{"formula": "(20-1) yttrium sesquibromide surface", "sg": "C2/m", "xc": "HSE06, as a correction to r2SCAN+rVV10", "ionisation potential at the HSE06 level [eV]": 3.96, "HSE06 electron affinity [eV]": 2.78}
{"formula": "(0001) Pd3Sc5 surface", "sg": "P63/mcm", "xc": "r²SCAN", "vacuum work function [eV]": 3.17}
{"formula": "MgCdSe2", "sg": "P-4m2", "xc": "HSE06", "calculated band gap [eV]": 2.49}
{"formula": "D019 Fe3Sn", "sg": "P63/mmc", "xc": "r²SCAN", "formation energy from the elements [eV atom⁻¹]": 0.07}
{"formula": "D03 triiron silicide", "xc": "r²SCAN", "volume [Å^3/atom]": 11.1, "experiment": "volume = 11.34 Å³/atom (diffraction)"}
{"formula": "BiCd2O6As", "sg": "Cmc21", "xc": "PBEsol", "Wulff-shape surface energy Σγ_hkl A_hkl/ΣA_hkl [J/m^2]": 0.53}
{"formula": "Zn4Te3Se", "sg": "P-43m", "case": "P_{i} center", "xc": "r2SCAN+rVV10", "single-atom phosphorus binding energy in the host [eV]": -2.45, "relaxation volume of one P interstitial [Å3]": 29.0, "difference in total cell magnetic moment (with minus without one interstitial P atom) [Bohr magnetons]": 1}
{"formula": "(111) Ru2YSiC surface", "sg": "Cmcm", "xc": "r²SCAN", "E_surf [J/m^2]": 2.08}
{"formula": "Ir2Bi5O12", "sg": "C2/m", "case": "compare: mixture", "xc": "RPBE", "GGA-RPBE atomic volume [Å^3/atom]": 15.33, "RPBE enthalpy of formation ΔH_f at 0 K [eV atom⁻¹]": -0.897, "largest atomic magnetic moment calculated with the RPBE functional [Bohr magnetons]": 0.00}
{"formula": "Ba4YCuW2O12", "sg": "R-3m", "xc": "r²SCAN", "rigidity modulus [GPa]": 28, "elastic modulus [GPa]": 79}
{"formula": "ZnRuNb6", "sg": "Pm-3", "xc": "r²SCAN", "density [g cm⁻³]": 8.84, "E_compound − E_competing phases [meV per atom]": 12, "energy of cohesion [eV atom⁻¹]": 5.96, "total density of states (TDOS) at E_F [per eV per atom]": 0.56}
{"formula": "Al4Fe3Mn", "sg": "P4/mmm", "case": "NSP calculation", "xc": "r²SCAN", "formation energy from the elements [eV atom⁻¹]": -0.01}
{"formula": "Ni5Pt7", "sg": "C2/m", "case": "interstitial F", "xc": "r²SCAN", "single-atom fluorine binding energy in the host [eV]": 0.31, "relaxation volume of one F interstitial [Å3]": 14.6, "difference in total cell magnetic moment (with minus without one interstitial F atom) [Bohr magnetons]": 1.32}
{"formula": "RuRhO4", "sg": "Cmmm", "xc": "r²SCAN", "volume [Å^3/atom]": 10.4}
{"formula": "SnIn2S", "sg": "I-42d", "case": "Na_{i} center", "xc": "the study of a defect (r2SCAN+rVV10, against HSE06's band edges)", "mid-gap defect formation energy in the most favourable chemical-potential limit [eV]": 0.78, "interstitial E_f at E_F = E_g/2 (elemental chemical potential) [eV]": -0.78}
{"formula": "cubic NbCaO3", "xc": "r2SCAN+rVV10", "volume [Å^3/atom]": 12.7}